Simulation summary

Mg3Cd2ZnSe6 (space group P-4m2, No. 115) | DFT (PBEsol) | static dielectric constant ε0 8.8
Ca3MgO4 (space group Cmmm, No. 65) | DFT (r2SCAN) | static dielectric constant ε0 17.6 [measured: Ca3MgO4 (alloy, Fm-3m): static permittivity = 10 (film, 15 nm, capacitance-voltage)]